{"formula": "Br5CaClMn", "sg": "P1, no. 1", "xc": "HSE", "largest atomic spin magnetic moment [μB]": 3.489}
{"formula": "BaSrRh4Ge2As2", "sg": "Amm2", "xc": "GGA-PBEsol", "average DOS within approximately ±0.4 eV of the Fermi level [states/eV per atom]": 0.474, "G_VRH [GPa]": 40.13, "E_Hill [GPa]": 101.8, "maximum phonon frequency at Γ (simulation cell) [cm-1]": 262.2, "ΔH_mix relative to BaRh2GeAs (I4mm) and SrRh2GeAs (I4mm) [meV per atom]": 12.27, "isotropic Poisson ratio (VRH)": 0.269}
{"formula": "H2Sr2Te", "sg": "I4/mmm, no. 139", "xc": "LMBJ", "remark": "doubtful", "electron effective mass m* [m0]": 0.50}
{"formula": "RhSr2Zn", "sg": "Amm2, no. 38", "xc": "LDA", "average DOS within approximately ±0.2 eV of the Fermi level [states/eV per atom]": 0.536, "average Fermi velocity [10⁵ m/s]": 4.111}
{"formula": "Ga4BAs5", "sg": "I-4m2", "case": "-2% uniaxial strain along [100]", "xc": "GGA-PBEsol", "strain energy per atom [meV per atom]": 3.431, "axial stress under uniaxial loading (tensile positive) [GPa]": -2.699}
{"formula": "O5P2Rb2S", "sg": "Imm2, no. 44", "xc": "mTASK", "calculated Eg (direct) [eV]": 6.056}
{"formula": "Ga2GeTe", "sg": "I-42d, no. 122", "case": "biaxial ε∥ = +3%, (001) plane", "xc": "GGA-PBEsol", "lowest zone-center optical phonon frequency (negative if imaginary) [cm-1]": 55.67}
{"formula": "AlCa2Si", "sg": "Cmcm, no. 63", "xc": "r²SCAN", "enthalpy of formation [eV/atom]": -0.40}
{"formula": "HfS3SeTi", "sg": "Cm, no. 8", "xc": "r2SCAN+D3(BJ)", "atomic volume [A^3/atom]": 21.5}
{"formula": "post-perovskite GeMgO3", "case": "ε_[010] = +0.75%, uniaxial", "xc": "r²SCAN", "lattice parameter a [angstrom]": 2.808, "b lattice parameter [angstrom]": 9.412, "c-axis lattice parameter [angstrom]": 6.919, "ρ [g/cm³]": 5.264, "mean nearest-neighbour distance [angstrom]": 1.931, "shortest O–neighbor distance in the first coordination shell [angstrom]": 1.899, "measured": "unstrained GeMgO3 (ilmenite, R-3): density 4.97 g/cm³"}
{"formula": "GaInNa2Te4", "sg": "I-4, no. 82", "xc": "AK13", "electron effective mass m* [m0]": 1.51}
{"formula": "Cd4S3Se", "sg": "Cm, no. 8", "xc": "r²SCAN", "ρ [g/cm³]": 4.944, "mean nearest-neighbour distance [angstrom]": 2.559, "lattice parameter a [angstrom]": 15.51, "b lattice parameter [angstrom]": 4.208, "c-axis lattice parameter [angstrom]": 7.284, "β (conventional cell) [deg]": 118.0}
{"formula": "BGa2P3", "sg": "P3m1, no. 156", "xc": "PET-OMat-S (machine-learned potential)", "elastic stiffness coefficient c44 [GPa]": 53.99, "isotropic Poisson ratio (VRH)": 0.240, "empirical-model Hv [GPa]": 8.948, "polycrystalline P-wave velocity [km/s]": 6.741, "transverse elastic wave velocity in the polycrystal [km/s]": 3.944, "elastic-constant Debye temperature TD [K]": 499.9}
{"formula": "Mg6SeTe5", "sg": "R3", "xc": "MACE-MPA-0+D3(BJ) (machine-learned potential)", "bulk modulus B [GPa]": 42}
{"formula": "PdTi4", "sg": "I4/mmm, no. 139", "xc": "HSE", "calculated energy band gap [eV]": 0.00}
{"formula": "LiO", "sg": "C2/m", "case": "-3.6% uniaxial strain along [010]", "xc": "HSE", "calculated Eg (direct) [eV]": 4.998, "measured": "unstrained LiO (P63/mmc): optical gap 3.0 eV (powder, 295 K, UV/Vis diffuse reflectance)"}
{"formula": "Cl2I2LiNa3", "sg": "C2, no. 5", "xc": "GGA-PBEsol", "G_VRH [GPa]": 2.40, "E_Hill [GPa]": 6.83, "maximum phonon frequency at Γ (simulation cell) [cm-1]": 356.9, "ΔH_mix relative to Li2ClI (I-42d) and Na2ClI (I-42d) [meV per atom]": -0.512, "isotropic Poisson ratio (VRH)": 0.424, "polycrystalline P-wave velocity [km/s]": 2.669}
{"formula": "AgAuBaO4Sr", "sg": "P-1, no. 2", "xc": "OFR2", "electron effective mass m* [m0]": 0.41}
{"formula": "MoNb3S8", "sg": "R3m, no. 160", "xc": "HSE06+D3(BJ)", "remark": "doubtful: the cell and its end members may not have kept one structure", "ΔH_mix relative to MoS2 (R3m) and NbS2 (R3m) [meV per atom]": 4.756}
{"formula": "InN6Y5", "sg": "P2/m, no. 10", "xc": "HSE", "shortest Y–neighbor distance in the first coordination shell [angstrom]": 2.394, "longest Y–X distance (X = first-shell neighbor) [angstrom]": 2.454}
{"formula": "Al2Co3Cu", "sg": "P4mm, no. 99", "case": "biaxial ε∥ = -3%, (001) plane", "xc": "GGA-PBEsol", "calculated energy band gap [eV]": 0.00}
{"formula": "C2SiV", "sg": "R3m, no. 160", "xc": "PET-MAD-S 1.6 (machine-learned potential)", "elastic stiffness coefficient c44 [GPa]": 81.59, "isotropic Poisson ratio (VRH)": 0.295, "polycrystalline P-wave velocity [km/s]": 9.591, "transverse elastic wave velocity in the polycrystal [km/s]": 5.170, "elastic-constant Debye temperature TD [K]": 775.3}
{"formula": "Br4K2Sn", "sg": "C2/m, no. 12", "xc": "GGA-PBEsol", "transverse elastic wave velocity in the polycrystal [km/s]": 1.414, "elastic-constant Debye temperature TD [K]": 144.3}
{"formula": "K2NaO8Ta", "sg": "I-42m, no. 121", "xc": "GGA-PBEsol", "elastic stiffness coefficient c44 [GPa]": -3.74}